Nb6PbGe (#187) / PBEsol / volume per atom: 18 A^3/atom
Ga2PSb (#115), in the unit cell of Ga2AsSb / HSE06 / computed lowest direct bandgap: 0.648 eV
Pt2Mo-type MoNi2, +2% biaxial strain parallel to (001), zero out-of-plane strain / PBEsol / average nearest-neighbor distance: 2.524 Å / minimum distance from Ni to its nearest neighbors: 2.524 Å / distance from nickel to the furthest atom in its first coordination sphere: 2.642 Å
Li2CaSiO4 (#152) / revTPSS (remark: doubtful: it includes the strain energy of another functional's geometry) / heat of formation: -2.7 eV atom⁻¹
Ti6CN5 (P2/m) / GFN1-xTB (tight binding) / Hill-averaged shear modulus GH: 108.6 GPa / VRH Young's modulus: 283.1 GPa
Mn6IrNiN2 (P4/mmm), at 5 GPa / PBEsol / D(E) averaged from about 0.2 eV below to about 0.2 eV above EF: 1.198 states/eV per atom
K2MgMnF6 (C2/m) / HSE06 / computed bandgap energy: 5.3 eV
SbTaAs2Cl2 (#156) / PBE+D3(BJ) / D(E) averaged from about 0.2 eV below to about 0.2 eV above EF: 0.777 states/eV per atom
PbCdSe2 (#160), under an applied pressure of 2 GPa / PBEsol / unit-cell parameter a: 4.246 Å / c-axis lattice parameter: 24.08 Å / density: 6.328 g/cm3 / average nearest-neighbor distance: 2.670 Å / minimum distance from Se to its nearest neighbors: 2.597 Å / distance from selenium to the furthest atom in its first coordination sphere: 2.835 Å
Ca2Zr2SSe5 (#38) / SevenNet-l3i5 (machine-learned potential) / volume per atom: 28 A^3/atom
zinc-blende SiGe (#216) / GW (G₀W₀@PBE) / computed bandgap energy: 1.0 eV [experiment: Si0.5Ge0.5 (alloy, amorphous): optical gap 1.43 eV (film, hydrogenated a-Si,Ge:H, about 50 at.% Ge, magnetron sputtered, Tauc plot)]
Li3Co2AuO6 (#12) / PBEsol / density: 6.415 g/cm3 / average nearest-neighbor distance: 1.919 Å / unit-cell parameter a: 14.49 Å / b-axis length: 2.814 Å / c-axis lattice parameter: 5.546 Å / lattice parameter β (conventional cell): 98.71 deg
CoNiGeSi (#25), uniaxial [001] strain of +2.4% / PBEsol / volume per atom: 12 A^3/atom
CdZnSSe (P3m1) / LDA (remark: doubtful) / static relative permittivity: 10
HgCd3S2Se2 (#156) / SevenNet-0 (machine-learned potential) / elastic stiffness c44: 11.54 GPa / isotropic Poisson ratio (VRH): 0.368 / polycrystalline longitudinal sound velocity: 3.398 km/s / vt (polycrystal): 1.551 km/s / Debye temperature ΘD from the average sound velocity: 170.8 K
Ba2Sn2O5Te (#97), under an applied pressure of 2 GPa / r2SCAN / unit-cell parameter a: 6.075 Å / c-axis lattice parameter: 9.482 Å / density: 6.830 g/cm3 / average nearest-neighbor distance: 2.370 Å
NbWMo2 (P2/m) / WC / computed bandgap energy: 0.0 eV
VMnSi3 (#63) / PBE / maximum spin magnetic moment on a single atom: 2.380 Bohr magnetons
TiNiSn (#216), in the unit cell of HfNiSn / WC / maximum spin magnetic moment on a single atom: 0.000 Bohr magnetons
CsPbI2Br (#47), Pmmm prior to relaxation / revPBE+D3(BJ) / volume per atom: 44 A^3/atom [experiment: CsPbI2Br (P21/m): volume 48.16 Å³/atom (295 K, diffraction)]
SiMoN2Br4 (#38) / HSE06@PBE / computed lowest direct bandgap: 3.048 eV
ordered inverse spinel Mg2TiO4 / PBE0 / computed bandgap energy: 6.0 eV
TaNb4 (#69), in the unit cell of TaMo4 / PBE / D(E) averaged from about 0.2 eV below to about 0.2 eV above EF: 1.345 states/eV per atom
LiAlO2 (#166) / PBE+D3(BJ) / volume per atom: 10 A^3/atom [experiment: LiAlO2 (P41212): volume 10.52 Å³/atom (diffraction)]